Experiment gives unstrained AuBr (I41/amd) a volume of 27.85 Å³/atom (diffraction). PET-OMat-S+D3(BJ) (machine-learned potential) predicts that I-gold(I) bromide (space group I4<sub>1</sub>/amd) ((110) in-plane biaxial strain of +2%) has a V/N of 28.3 Å³ per atom. DFT-PBEsol gives Ca<sub>6</sub>ZnCoTi<sub>2</sub>O<sub>12</sub> (space group R32) a largest atomic spin magnetic moment of 2.439 Bohr magnetons. MACE-MPA-0 (machine-learned potential) gives ZnCdSn2O6 (space group R3) a G<sub>H</sub> of 35.60 GPa, a Young's modulus (Voigt–Reuss–Hill average) of 97.81 GPa, a single-crystal elastic constant C11 of 248.2 GPa, a single-crystal elastic constant C12 of 124.6 GPa, a single-crystal elastic constant C13 of 74.96 GPa and a single-crystal elastic constant C33 of 162.2 GPa. DFT-PBEsol predicts that Cu<sub>2</sub>SiO<sub>4</sub> (space group I-42m) (remark: not the ground state; doubtful) has a ΔH<sub>f</sub> of -1.37 eV per atom. PET-OMat-S (machine-learned potential) gives Hf<sub>4</sub>ZrTiSi<sub>2</sub>O<sub>16</sub> (space group P-4m2) a V/N of 12.0 Å³ per atom. DFT-PBEsol gives TiWSi<sub>4</sub> (space group F222) ((001) in-plane biaxial strain of +1.6%) a V/N of 13.9 Å³ per atom. SCAN predicts that IrSi (space group Pm-3m) (on the lattice of CoSi) has an electronic density of states near the Fermi level (within about 0.2 eV) of 0.833 states/eV per atom. PBE+U gives Sr<sub>3</sub>CrMn<sub>2</sub>O<sub>9</sub> (space group R3m) a theoretical gap between occupied and unoccupied bands at the sampled k-points (may overestimate the band gap, reported as 0 below 0.1 eV) of 1.02 eV. DFT-PBE predicts that Li<sub>8</sub>S<sub>3</sub>O (space group Pm-3m) ((001) in-plane biaxial strain of +1.5%) has an orientationally averaged effective hole mass (harmonic average) of 0.792 mₑ, an E<sub>strained</sub> − E<sub>unstrained</sub> of 2.079 meV per atom and a mean in-plane normal stress in the tension-positive convention of 1.606 GPa. optB88-vdW predicts that GeSi<sub>2</sub>O<sub>6</sub> (space group C222) (uniaxial [100] strain of +1%) has a theoretical VBM–CBM gap of 4.47 eV. Experimentally, GaN (P63mc) has a volume of 11.52 Å³/atom (diffraction). PET-OMAD-S (machine-learned potential) predicts that rock-salt gallium nitride (space group Fm-3m) has a V/N of 9.4 Å³ per atom. DFT-r2SCAN predicts that Ti<sub>3</sub>VC<sub>2</sub>N<sub>2</sub> (space group R3m) ((0001) in-plane biaxial strain of -1.5%) has an electronic density of states near the Fermi level (within about 0.2 eV) of 0.395 states/eV per atom, an E<sub>strained</sub> − E<sub>unstrained</sub> of 8.783 meV per atom and a mean in-plane normal stress in the tension-positive convention of -9.633 GPa. DFT-PBE predicts that Ge<sub>3</sub>Sn (space group P2/m) has a V/N of 26.9 Å³ per atom. PET-MAD-S 1.6 (machine-learned potential) gives Ag2ClI (space group P3m1) a V/N of 31.1 Å³ per atom. PBE+U predicts that EuHgSnS<sub>4</sub> (space group Pnn2) has a V/N of 26.8 Å³ per atom. DFT-PBE predicts that TaRuN<sub>2</sub> (space group P3m1) has a calculated density of 10.20 g/cm³, an average nearest-neighbor distance of 1.985 Å, an a-axis lattice constant of 3.263 Å, a cell length c of 5.474 Å and a mean bond length between the Ru site and its 4 nearest neighbours of 1.977 Å. PBE0 predicts that Mg<sub>4</sub>GeSiO<sub>8</sub> (space group F-43m) has a theoretical VBM–CBM gap of 6.60 eV. PET-OMat-S (machine-learned potential) predicts that Cd<sub>2</sub>HgS<sub>2</sub>Se (space group Imm2) has a G<sub>H</sub> of 16.20 GPa and a Young's modulus (Voigt–Reuss–Hill average) of 43.74 GPa. PBE+D3(BJ) gives MgSnO<sub>2</sub> (space group Amm2) an a-axis lattice constant of 3.123 Å, a b-axis length of 3.205 Å, a cell length c of 10.86 Å, a calculated density of 5.349 g/cm³ and an average nearest-neighbor distance of 2.108 Å. DFT-PBE gives Hf3NbO8 (space group Cmmm) (remark: doubtful) an electronic density of states near the Fermi level (within about 0.4 eV) of 0.337 states/eV per atom. DFT-PBE predicts that RhAl<sub>3</sub> (space group Pm-3m) (uniaxial [111] strain of +1%) has an electronic density of states near the Fermi level (within about 0.2 eV) of 0.327 states/eV per atom, an average v<sub>F</sub> of 6.016 10⁵ m/s, an E<sub>strained</sub> − E<sub>unstrained</sub> of 0.513 meV per atom and an applied uniaxial stress (σ > 0 for tension) of 1.102 GPa. PW91 gives BaSrF<sub>4</sub> (space group R-3m) an effective mass of electrons of 0.50 mₑ. Measurements on CuS (hexagonal, P63/mmc) find a density of 4.68 g/cm³ (293 K). DFT-PBEsol predicts that copper(II) sulfide (space group P4<sub>2</sub>/mmc) has a calculated density of 4.540 g/cm³, an average nearest-neighbor distance of 2.268 Å, an a-axis lattice constant of 3.436 Å, a cell length c of 5.925 Å and a mean bond length between the S site and its 4 nearest neighbours of 2.268 Å. In the lab, unstrained CuO (tenorite, C2/c) shows a density of 6.4 g/cm³. DFT-PBE predicts that cupric oxide (space group P4<sub>2</sub>/mmc) (uniaxial [110] strain of -2%) has an a-axis lattice constant of 2.945 Å, a cell length c of 5.157 Å, a calculated density of 5.912 g/cm³, an average nearest-neighbor distance of 1.957 Å, a minimum distance from O to its nearest neighbors of 1.957 Å and a longest O–neighbour distance in the first coordination sphere of 1.957 Å. PET-MAD-S 1.6 (machine-learned potential) predicts that rubidium hexafluoroarsenate (space group R-3) has a ΔH<sub>f</sub> of -2.67 eV per atom. DFT-PBE gives MnFe<sub>2</sub>Co (space group Pmmm) (uniaxial [100] strain of -1.5%) a longest Mn–neighbour distance in the first coordination sphere of 2.453 Å and a mean transverse normal strain of 0.554 %. DFT-PBEsol gives Fe<sub>7</sub>Co (space group Immm) an a-axis lattice constant of 2.798 Å, a b-axis length of 3.948 Å, a cell length c of 15.84 Å, a calculated density of 8.540 g/cm³, an average nearest-neighbor distance of 2.419 Å and a minimum distance from Fe to its nearest neighbors of 2.418 Å. As measured, unstrained TiO2 (rutile, P42/mnm) has a smallest direct gap of 3.2 eV. GW (G₀W₀@PBE) predicts that rutile titanium dioxide (uniaxial [001] strain of -1%) has a theoretical minimum direct band gap of 3.231 eV. DFT-PBE gives tin antimonide (space group P4/mmm) (+1.5% [110] uniaxial strain, lateral dimensions fixed) an average nearest-neighbor distance of 3.110 Å, a minimum distance from Sb to its nearest neighbors of 3.110 Å and a longest Sb–neighbour distance in the first coordination sphere of 3.115 Å. DFT-PBEsol gives Na<sub>3</sub>V<sub>6</sub>N<sub>11</sub> (space group P4bm) (pressure: 5 GPa) a V/N of 12.5 Å³ per atom. DFT-PBE predicts that Fe4C (space group P-43m) has a total magnetic moment per atom of 1.68 μB/atom. DFT-r2SCAN predicts that Ga<sub>3</sub>Al<sub>3</sub>N<sub>4</sub>As<sub>2</sub> (space group Pmm2) has an a-axis lattice constant of 3.412 Å, a b-axis length of 3.463 Å, a cell length c of 14.36 Å, a calculated density of 4.854 g/cm³, an average nearest-neighbor distance of 2.031 Å and a minimum distance from As to its nearest neighbors of 2.339 Å.